1. IMn2Sb [R-3m]: r²SCAN+rVV10 calculated VBM–CBM gap 0.81 eV
2. B6CaHg2O12 [C2]: HSE06 hybrid DFT calculated VBM–CBM gap 5.02 eV
3. CaF6Pb [R-3]: HSE06 hybrid DFT calculated VBM–CBM gap 5.96 eV
4. CsCa2V3O10 [P4/mmm]: r2SCAN meta-GGA calculated VBM–CBM gap 0.36 eV
5. BiO8P2Sb [Pm]: HSE06 hybrid DFT calculated VBM–CBM gap 5.12 eV
6. Co2CuNaO4 [P-3m1]: r²SCAN+U calculated VBM–CBM gap 1.52 eV
7. Ag2HgI3Cl [P1]: TASK calculated VBM–CBM gap 2.21 eV
8. HgITl [P4/nmm]: HSE06 hybrid DFT calculated VBM–CBM gap 2.17 eV
9. Tl2PtAs2S6 [P-3]: HSE06 hybrid DFT calculated VBM–CBM gap 1.52 eV
10. AgNbRb2Se4 [Fddd]: HSE06 hybrid DFT calculated VBM–CBM gap 2.61 eV
11. Bi2O6PdZn [R3]: r2SCAN meta-GGA calculated VBM–CBM gap 0.92 eV
12. BeCdTe2 [I-42d]: HSE06 hybrid DFT calculated VBM–CBM gap 2.71 eV
13. Br2Cl2GeRb2 [I4/mmm]: HSE06 hybrid DFT calculated VBM–CBM gap 1.58 eV
14. F3Sb [Ama2]: HSE06 hybrid DFT calculated VBM–CBM gap 5.86 eV; vs measured: optical gap 4.3 eV (UV-vis-NIR absorption edge)
15. MgCdSn2P4 [Pc]: r2SCAN meta-GGA calculated VBM–CBM gap 1.39 eV
16. F2PbSn [P63/mmc]: HSE06 hybrid DFT calculated VBM–CBM gap 0.00 eV